DFT results

[r2SCAN] Al2SiO5 (space group C2/c): volume = 8.2 A^3/atom [expt.: Al2SiO5 (P-1): volume 9.13 Å³/atom (diffraction)]
[r²SCAN+rVV10] HgTeTh2 (space group I4/mmm): volume = 27.9 A^3/atom
[r2SCAN] Al8C7Zr (space group R-3m): volume = 11.7 A^3/atom
[r²SCAN+rVV10] ordered Sn0.5Si0.5F3 (space group R-3): volume = 12.9 A^3/atom